{"formula": "CdI2-type FeBr₂", "case": "spins parallel", "experiment": "FeBr2 (P-3m1): volume 25.63 Å³/atom (293 K, diffraction)", "xc": "DFT (LDA)", "volume [Å3/atom]": 22.4}
{"formula": "β-SnSe", "xc": "AK13", "electron band mass [mₑ]": 0.23}
{"formula": "hexagonal SrKCO₃F", "sg": "P6̄m2, No. 187", "experiment": "optical gap 6.36 eV (single crystal, UV transmission cut-off wavelength)", "xc": "SCAN", "theoretical lowest direct bandgap [eV]": 4.679}
{"formula": "Cu4Al", "sg": "P213", "case": "+2% biaxial strain in the (001) plane", "xc": "EAM (force field)", "volume [Å3/atom]": 12.8}
{"formula": "cubic TlAuPdZr", "sg": "F4̄3m, No. 216", "xc": "DFT (r2SCAN)", "density of states N(E) averaged over approximately EF ± 0.2 eV [states/eV per atom]": 0.401, "mean Fermi velocity ⟨vF⟩ [10⁵ m/s]": 6.551}
{"formula": "tetragonal AuNi₄Pt₅", "sg": "P4/mmm, No. 123", "xc": "BEEF-vdW", "net magnetization [μB per atom]": 0.42}
{"formula": "β1-Ni₃Si", "case": "-2% biaxial strain in the (110) plane", "xc": "DFT (r2SCAN)", "volume [Å3/atom]": 10.1}
{"formula": "tetragonal Pb₃Ru₄Mn", "sg": "I4/mmm, No. 139", "case": "-0.8% biaxial strain in the (001) plane", "xc": "MACE-MPA-0 (machine-learned potential)", "E_strained − E_unstrained [meV/atom]": 1.633, "mean biaxial stress (tension positive) [GPa]": -1.894}
{"formula": "Ag2SiSe3", "sg": "Cc", "xc": "hybrid DFT (HSE06)", "average distance from the Se site to its first coordination shell [Å]": 2.592}
{"formula": "monoclinic Ga₃In₂As₅", "sg": "Cm, No. 8", "experiment": "Ga0.6In0.4As (alloy, F-43m): band gap 0.9 eV (polycrystal, direct, n-type, extrapolated to 0 K, optical absorption)", "xc": "HSE12s", "theoretical lowest direct bandgap [eV]": 0.931}
{"formula": "trigonal Rb₆OSe₂", "sg": "P3̄m1, No. 164", "xc": "r²SCAN0", "theoretical lowest direct bandgap [eV]": 3.491}
{"formula": "monoclinic BaGe₃Te₄", "sg": "Pm, No. 6", "case": "+0.75% biaxial strain in the (100) plane", "xc": "GLLB-SC", "electron band mass [mₑ]": 0.33}
{"formula": "Cu2HgGeS4", "sg": "Ama2", "experiment": "Cu2HgGeS4 (high-temperature orthorhombic, Pmn21): band gap 1.6 eV", "xc": "PBEsol+D3(BJ)", "theoretical bandgap energy [eV]": 0.00}
{"formula": "In5Ga2PSb6", "sg": "R3m", "xc": "PET-OMat-S (machine-learned potential)", "lowest q = 0 optical phonon frequency ν_opt (minus sign if imaginary) [cm⁻¹]": 19.96}
{"formula": "Hf5RhIr4", "sg": "P4/mmm", "case": "on the lattice of Hf5RhCo4", "xc": "DFT (PBEsol)", "theoretical bandgap energy [eV]": 0.00}
{"formula": "beta-oxygen (O)", "case": "-1% biaxial strain in the (0001) plane", "xc": "TM", "remark": "doubtful", "orientationally averaged effective hole mass (harmonic average) [mₑ]": 4.562}
{"formula": "hexagonal B₂F₃I₃", "sg": "P6̄, No. 174", "case": "at 1 GPa", "xc": "SevenNet-l3i5+D3(BJ) (machine-learned potential)", "volume [Å3/atom]": 25.4}
{"formula": "triclinic Al₂Cu₂ZnS₆", "sg": "P1, No. 1", "xc": "DFT (LDA)", "density of states N(E) averaged over approximately EF ± 0.4 eV [states/eV per atom]": 0.481}
{"formula": "tetragonal C₂HgN₂", "sg": "I4̄2d, No. 122", "case": "+3% shear strain between [110] and [001]", "xc": "HSE06+D3", "electron band mass [mₑ]": 1.34}
{"formula": "tetragonal Al₂Cu₄NbTi", "sg": "P4/mmm, No. 123", "case": "+1% biaxial strain in the (001) plane", "xc": "DFT (r2SCAN)", "remark": "doubtful", "net magnetization [μB per atom]": 0.16}
{"formula": "monoclinic RhK₃ClF₅", "sg": "Cm, No. 8", "xc": "DFT (r2SCAN)", "ΔHf [eV per atom]": -2.43}
{"formula": "tetragonal Ga₅Cu₃Ru", "sg": "I4̄m2, No. 119", "case": "at 20 GPa", "xc": "DFT (r2SCAN)", "reflectivity R(λ = 589 nm) [%]": 59.20, "real part of the complex refractive index at 589 nm": 3.172, "imaginary part of the refractive index at 589 nm": 3.700, "real part of the complex refractive index at 193 nm": 1.173, "imaginary part of the refractive index at 193 nm": 2.110}
{"formula": "YAu2Sn2", "sg": "P4/nmm", "case": "on the lattice of YCu2Sn2", "xc": "DFT (r2SCAN)", "density of states N(E) averaged over approximately EF ± 0.2 eV [states/eV per atom]": 0.324}
{"formula": "MnCr2SiSe6", "sg": "R3", "case": "-2% biaxial strain in the (0001) plane", "xc": "MS-PBEl", "net magnetization [μB per atom]": 1.10}
{"formula": "Sc2HfZr2Co2", "sg": "P1", "case": "-1% uniaxial strain along [100]", "xc": "DFT (r2SCAN)", "lattice constant a [Å]": 5.723, "unit-cell parameter b [Å]": 6.633, "unit-cell parameter c [Å]": 7.925, "ρ [g/cm^3]": 6.978, "avg. NN distance rNN [Å]": 2.573, "min. Zr–1NN distance [Å]": 2.513}
{"formula": "Ge2Bi2S5", "sg": "P-3m1", "case": "+2.4% biaxial strain in the (0001) plane, other dimensions held", "xc": "DFT (LDA)", "E_strained − E_unstrained [meV/atom]": 10.09, "mean biaxial stress (tension positive) [GPa]": 3.065}
{"formula": "rhombohedral SnIrFeMo", "sg": "R3m, No. 160", "xc": "PET-OMat-S (machine-learned potential)", "Voigt–Reuss–Hill shear modulus [GPa]": 70.10, "modulus of elasticity (Hill average) [GPa]": 187.2, "elastic stiffness c11 [GPa]": 302.5, "elastic stiffness c12 [GPa]": 141.5, "elastic stiffness c13 [GPa]": 121.8, "elastic stiffness c33 [GPa]": 324.3}
{"formula": "tetragonal CoTe", "sg": "I4/m, No. 87", "experiment": "CoTe (B8, P63/mmc): density 8.77 g/cm³", "xc": "DFT (r2SCAN)", "lattice constant a [Å]": 9.078, "unit-cell parameter c [Å]": 3.722, "ρ [g/cm^3]": 8.078, "avg. NN distance rNN [Å]": 2.501}
{"formula": "rhombohedral GeBi₂Te₄", "sg": "R3̄m, No. 166", "experiment": "volume 29.61 Å³/atom (diffraction)", "xc": "rVV10", "volume [Å3/atom]": 33.9}
{"formula": "orthorhombic Zn₄SnO₅", "sg": "Immm, No. 71", "xc": "DFT (LDA)", "theoretical bandgap energy [eV]": 0.00}
{"formula": "monoclinic Ga₃InP₂As₂", "sg": "Cm, No. 8", "xc": "DFT (r2SCAN)", "volume [Å3/atom]": 22.8}
{"formula": "orthorhombic PtMo", "sg": "Pmma, No. 51", "xc": "hybrid DFT (HSE06)", "density of states N(E) averaged over approximately EF ± 0.2 eV [states/eV per atom]": 0.398, "mean Fermi velocity ⟨vF⟩ [10⁵ m/s]": 6.406}